Calculated properties

We ran PET-OMAD-S+D3(BJ) (machine-learned potential) on 2H-WSe2 (+1.2% equibiaxial strain in (0001)) and found that its volume is 19 Å³ per atom. In experiments on unstrained WSe2 (P63/mmc), the volume is 20.26 Å³/atom (diffraction).

When cubic BaTiO3 [Pm-3m] (+3.6% shear, axes [110] and [001]) is calculated with mBJ, the calculated band gap is 2.7 eV. As measured, unstrained BaTiO3 (Pm-3m) has a band gap of 3.41 eV (thermal gap from high-temperature equilibrium conductivity (above 600 C), conductivity minimum vs PO2).

When trigonal Te [P3121] is calculated with r²SCAN, the hole mass (harmonic mean over directions) is 0.244 m_e, the shear modulus (Hill average) is 11.58 GPa, the Young's modulus (Hill average) is 28.17 GPa, the elastic constant C11 is 21.09 GPa and the elastic constant C12 is 5.40 GPa. Experimentally, it has a hole mass of 0.19 m_e (density-of-states), a shear modulus of 16 GPa (trigonal), a Young's modulus of 39.23 GPa (298 K), a C11 of 32.57 GPa (trigonal, single crystal, 298 K) and a C12 of 9 GPa (single crystal, 293 K, ultrasonic).

We ran GGA-PBEsol on Ag1 Cl1 La1 N1 [R3m] and found that its volume is 20 Å³ per atom.

When berlinite AlPO4 (-1% equibiaxial strain in (0001)) is calculated with PET-MAD-S 1.6+D3(BJ) (machine-learned potential), the energy relative to the unstrained cell is 0.595 meV/atom and the mean in-plane stress, positive in tension is -0.765 GPa.

When CsO3Br [R3m] is calculated with r²SCAN, the lowest optical phonon at the zone centre (negative if imaginary) is 77.63 cm⁻¹.

We ran HSEsol on Ba2 Bi1 Nb1 O6 [Amm2] and found that its calculated band gap is 1.2 eV. When Ba2 Bi1 Nb1 O6 (double perovskite, R-3) is measured, the band gap is 2.8 eV (film, 300 K, UV-vis-NIR absorption).

We ran HSEsol on a 2D sheet of ordered FeSe0.5Te0.5 and found that its largest spin moment on one atom is 3.025 μB.